DFT results

| Compound | Symmetry | Theory | Volume [Å³ per atom] | lab value |
|---|---|---|---|---|
| FeMn5Y3 | No. 1 | r²SCAN | 19.6 | - |
| BaBi3Cs3Mg2 | No. 59 | r2SCAN+rVV10 | 42.9 | - |
| KO6Os2 | No. 227 | PBE | 14.7 | volume = 14.25 Å³/atom (diffraction) |
| Cl5Cs3Ni | No. 11 | r2SCAN+U | 31.9 | - |